| Compound | Space group | System | Theory | Remark | Result | experiment |
|---|---|---|---|---|---|---|
| Sn$_{2}$La$_{4}$Ca$_{2}$CN | I4/mmm | - | MS0 | - | electronic density of states near the Fermi level (within about 0.2 eV) 0.311 states/eV per atom | - |
| Mo$_{5}$Nb$_{3}$ | Amm2 | - | AM05 | - | electronic density of states near the Fermi level (within about 0.2 eV) 0.554 states/eV per atom | - |
| Ir$_{6}$MoZr | P4/mmm | - | HSE06 | - | electronic density of states near the Fermi level (within about 0.2 eV) 0.258 states/eV per atom | - |
| CuVZr | Imma | - | LDA | - | electronic density of states near the Fermi level (within about 0.2 eV) 1.547 states/eV per atom | - |
| SnGaBa$_{2}$ | Amm2 | - | r2SCAN | - | electronic density of states near the Fermi level (within about 0.2 eV) 0.718 states/eV per atom; mean magnitude of the group velocity on the Fermi surface 2.196 10⁵ m/s; orientationally averaged unscreened plasma frequency 1.750 eV; bulk resistivity × MFP, directional mean 42.84 10⁻¹⁶ Ω m² | - |
| rhombohedral FeLaO$_{3}$ | - | uniaxially strained by -1% along [0001] | optB86b-vdW | - | electronic density of states near the Fermi level (within about 0.2 eV) 0.676 states/eV per atom; spin polarization near the Fermi level -54.29 %; maximum local spin moment 2.937 μB | unstrained FeLaO3 (orthorhombic perovskite, Pnma): ordered moment = 4.6 μB (for Fe) |
| PtCaAs | P$\bar{6}$m2 | at the lattice parameters of LaPtAs | PBEsol | - | electronic density of states near the Fermi level (within about 0.2 eV) 0.460 states/eV per atom; mean magnitude of the group velocity on the Fermi surface 6.052 10⁵ m/s; orientationally averaged unscreened plasma frequency 4.813 eV; Drude plasma frequency for light polarized in the basal plane 5.298 eV; intraband plasma energy for polarisation parallel to the c axis 3.654 eV; bulk resistivity × MFP, directional mean 14.42 10⁻¹⁶ Ω m² | - |
| GaZnHfSc | P4mm | - | MS0 | - | electronic density of states near the Fermi level (within about 0.2 eV) 0.361 states/eV per atom; mean magnitude of the group velocity on the Fermi surface 3.217 10⁵ m/s | - |
| WCo3Al2 | P4/mmm | -0.75% biaxial strain in the (001) plane | r2SCAN+rVV10 | - | electronic density of states near the Fermi level (within about 0.2 eV) 0.379 states/eV per atom; strain energy E$_{s}$ 1.825 meV atom⁻¹; mean in-plane stress (negative in compression) -3.352 GPa | - |
| IrRhMo$_{2}$ | Pmmm | - | r2SCAN | doubtful | electronic density of states near the Fermi level (within about 0.2 eV) 0.449 states/eV per atom | - |
| Pd$_{2}$Ta$_{5}$ | I4/mmm | biaxially strained by +0.8% in the (001) plane | OFR2 | - | electronic density of states near the Fermi level (within about 0.2 eV) 0.845 states/eV per atom; strain energy E$_{s}$ 1.884 meV atom⁻¹; mean in-plane stress (negative in compression) 2.177 GPa | - |
| TiAlSiN | P6$_{3}$mc | - | LDA | - | electronic density of states near the Fermi level (within about 0.2 eV) 0.601 states/eV per atom | - |
| TaVNi6 | Cmmm | +2% uniaxial strain along [100] | LDA (VWN) | - | electronic density of states near the Fermi level (within about 0.2 eV) 0.562 states/eV per atom | - |
| A15 Ta3Au | Pm-3n | -0.5% biaxial strain in the (001) plane | HSE06 | - | electronic density of states near the Fermi level (within about 0.2 eV) 1.093 states/eV per atom; strain energy E$_{s}$ 1.305 meV atom⁻¹; mean in-plane stress (negative in compression) -2.349 GPa | - |
| antiperovskite Mn$_{4}$N | Pm$\bar{3}$m | under 3 GPa | mBEEF | - | electronic density of states near the Fermi level (within about 0.2 eV) 0.893 states/eV per atom; spin polarization near the Fermi level -67.33 %; maximum local spin moment 3.904 μB | Mn4N (Pm-3m) at ambient pressure: ordered moment = 4 μB (for Mn, corner site) |
| AlGaPN | P$\bar{4}$m2 | - | r2SCAN | - | electronic density of states near the Fermi level (within about 0.2 eV) 0.059 states/eV per atom; Voigt–Reuss–Hill shear modulus 75.53 GPa; polycrystalline Young's modulus (Hill) 189.2 GPa; elastic stiffness c11 246.6 GPa; elastic stiffness c12 45.52 GPa; elastic stiffness c13 95.73 GPa | - |
| Cu$_{4}$As | I4/m | uniaxially strained by -2.4% along [110] | r2SCAN | - | electronic density of states near the Fermi level (within about 0.2 eV) 0.282 states/eV per atom; strain energy E$_{s}$ 1.919 meV atom⁻¹; uniaxial stress (tension positive) -1.955 GPa | - |
| La$_{3}$Sb$_{2}$Te | P$\bar{3}$m1 | - | PBEsol | - | electronic density of states near the Fermi level (within about 0.2 eV) 0.375 states/eV per atom; Voigt–Reuss–Hill shear modulus 31.15 GPa; polycrystalline Young's modulus (Hill) 79.40 GPa; elastic stiffness c11 99.52 GPa; elastic stiffness c12 30.74 GPa; elastic stiffness c13 46.94 GPa | - |
| Ti$_{2}$SSe$_{3}$ | Pm | uniaxial [100] strain of +3%, laterally clamped | BEEF-vdW | - | electronic density of states near the Fermi level (within about 0.2 eV) 0.251 states/eV per atom; strain energy E$_{s}$ 0.340 meV atom⁻¹; uniaxial stress (tension positive) 0.338 GPa | - |
| MoHf$_{2}$Zr | P4/mmm | - | HSE06 | - | electronic density of states near the Fermi level (within about 0.2 eV) 1.230 states/eV per atom; mean magnitude of the group velocity on the Fermi surface 3.563 10⁵ m/s | - |
| Pt$_{2}$Au | P$\bar{3}$m1 | at the lattice parameters of IrPt$_{2}$ | HSE06 | - | electronic density of states near the Fermi level (within about 0.2 eV) 0.793 states/eV per atom; mean magnitude of the group velocity on the Fermi surface 7.101 10⁵ m/s | - |
| B2 PtAl | - | - | PBEsol | - | electronic density of states near the Fermi level (within about 0.2 eV) 0.339 states/eV per atom | - |
| NiSi | P4/nmm | - | MS1 | - | electronic density of states near the Fermi level (within about 0.2 eV) 0.269 states/eV per atom; mean magnitude of the group velocity on the Fermi surface 6.071 10⁵ m/s | - |
| AlCr$_{2}$B | P6$_{3}$/mmc | - | r2SCAN+rVV10 | - | electronic density of states near the Fermi level (within about 0.2 eV) 0.792 states/eV per atom | - |